Si5CGe4 [I-4m2, No. 119], at 3 GPa by MACE-MPA-0 (machine-learned potential) => V/N 19 Å^3/atom
SmAg2In [I4/mmm, No. 139] by HISS => V/N 22 Å^3/atom [expt.: SmAg2In (Fm-3m): volume = 21.45 Å³/atom (diffraction)]
B1 CaSe by PET-OMAD-S (machine-learned potential) => V/N 25 Å^3/atom
SbSI [C2/m] by r²SCAN+D3(BJ) => V/N 31 Å^3/atom [expt.: SbSI (Pnma): volume = 29.49 Å³/atom (diffraction)]
MgSiN2 [R3m, No. 160] by PET-OMat-S (machine-learned potential) => V/N 11 Å^3/atom
ordered CaGe0.5Si0.5N2 [I-4, No. 82] by HSE06 => V/N 13 Å^3/atom
ordered Sn0.5Ge0.5 [P3m1, No. 156], at 3 GPa by LDA => V/N 26 Å^3/atom
TeO3 [R-3c] by r²SCAN+D4 => V/N 11 Å^3/atom [expt.: volume = 11.27 Å³/atom (diffraction)]
pseudocubic Si3P4 [P-43m, No. 215] by r2SCAN => V/N 19 Å^3/atom
ordered Ga0.5Al0.5N [Cm, No. 8], +0.75% uniaxial strain along [100] by r2SCAN => V/N 11 Å^3/atom
SrPdAg4 [P-6m2, No. 187] by PBEsol => V/N 20 Å^3/atom
Cu2InO4 [I41/a, No. 88] by PBEsol (remark: doubtful) => V/N 10 Å^3/atom